Computed values

GGA-PBE predicts that FeMn2Sn2 intermetallic (Pnma) has a largest spin moment on one atom of 2.760 μB.

GGA-PBE predicts that the sodium manganese oxide NaMnO2 (P-1) ((001) in-plane biaxial strain of -1%) has a largest spin moment on one atom of 3.761 μB. As measured, unstrained NaMnO2 (P-1) has an ordered moment of 2.92 μB (for Mn, neutron powder diffraction).

r²SCAN gives Sr3CoAlO6 (R-3c) a largest spin moment on one atom of 0.000 μB.

LDA gives the copper iron vanadium oxide CuFeV4O12 (P-1) (under uniaxial strain of -1% in the [100] direction) a largest spin moment on one atom of 3.366 μB, an energy relative to the unstrained cell of 0.060 meV/atom and a uniaxial stress, positive in tension of 0.041 GPa.